DFT results

Formula	Space group	System	Method	Remark	Result	expt.
Cs2BrI	P4/mmm	-	r2SCAN	-	enthalpy of formation -2.00 eV atom⁻¹	-
(0 1 0) ordered Ga₀.₅Al₀.₅N surface	Cm	6.3 Å thin film	PBE	-	calculated electronic band gap 2.21 eV	-
In5GaSe3Te2S	-	sheet	PET-OMat-S (machine-learned potential)	doubtful: the cell and its end members may not have kept one structure	mixing enthalpy ΔH_mix with respect to In₆Se₃Te₂S and Ga₆Se₃Te₂S in the same 2D structure 1.476 meV atom⁻¹	-
In2GaAlSb4	P3m1	-	PBEsol	-	cell parameter a 4.464 Å; length of lattice vector c 14.70 Å; crystal density 5.325 g/cm3; average nearest-neighbour interatomic distance 2.715 Å; minimum atomic pair distance r_min 2.657 Å	-
Cd₃SeS₂	Imm2	-	Stillinger-Weber (force field)	-	atomic volume 25.8 Å³/atom	-
MgZnO2	R3m	(11-20) surface, 8.1 Å film	HSE03	-	calculated lowest direct band-gap energy E_dir 3.196 eV	MgZnO2 (alloy, P63mc): band gap = 4.5 eV (film)
r-boron nitride	R3m	two-dimensional crystal, 1L	r2SCAN	-	EA 0.81 eV	BN (cubic, F-43m): electron affinity = -0.3 eV
(1 1 0) zincblende hafnium monocarbide surface	-	14.1 Å thin film	LDA	-	EA 2.94 eV	-
wurtzite InAs	P63mc	(10-10) surface, 14.9 Å film	r2SCAN+rVV10	doubtful: it includes the strain energy of another functional's geometry	surface energy 0.61 J/m^2	InAs (F-43m): surface energy = 0.43 J/m² (single crystal, (110) face, indentation)
Cd₂GaTaP₄	Pmm2	germanium atom occupying a gallium lattice site (GeGa), site fraction 1/4	PBEsol	-	ΔE_sub 0.60 eV	-
ordered In₀.₅Ga₀.₅S	R3m	two-dimensional crystal, 1L	PBE+D3(BJ)	-	cleaving energy 0.29 J/m^2	-
(1 1 0) aluminum antimonide surface	-	11.0 Å thin film	PBE	-	surface energy 0.55 J/m^2	-
HfNb2Mo3N6	P-6m2	C substituting for N (site 1 of 3), 4.17% C	r2SCAN	-	density of states within about 0.4 eV of the Fermi energy 0.404 states/eV per atom	-
VFe	Pm3̄m	-	PBE	-	density of states within about 0.2 eV of the Fermi energy 1.255 states/eV per atom; avg. Fermi velocity vF 2.939 10⁵ m/s; degree of spin polarisation around EF 59.81 %; maximum local spin moment 1.125 μB	ordered moment = 1.14 μB (CsCl type, ordered, for Fe, approximate, derived from sublattice moments of 80% ordered sample)
ordered InAs₀.₈Sb₀.₂	R3m	-	SevenNet-0 (machine-learned potential)	-	compression modulus 39 GPa	-
(112̄0) wurtzite indium(III) phosphide surface	P6₃mc	6.3 Å thin film	PET-OMAD-S (machine-learned potential)	-	surface energy 0.67 J/m^2	InP (F-43m): surface energy = 0.86 J/m² (single crystal, (110) face, indentation bend fracture)